With LDA, we obtain for CsLuNiO$_{3}$ (Imm2, orthorhombic) (remark: doubtful: the average over energy may be far from the value at the Fermi level itself, and can even change the other way) a mean density of states in a window of roughly ±0.2 eV centred on E$_{F}$ of 0.236 states/eV per atom.
Calculations on MnBi$_{2}$Te$_{4}$ (R-3m, rhombohedral) with LDA (VWN)+U yield a largest single-site spin moment (m$_{max}$) of 4.523 μ_B. In the lab, it shows an ordered moment of 4.04 μB (for Mn, 10 K, neutron powder diffraction).
With GFN1-xTB (tight binding), we obtain for CSi7 (Pm) (-1.5% uniaxial strain along [100]) a theoretical band gap of 0.00 eV.
Calculations on CsAgO (I4/mmm, tetragonal) with PBE+D3(BJ) yield an atomic volume of 26.8 A^3/atom. Experimentally, it has a volume of 26.96 Å³/atom (diffraction).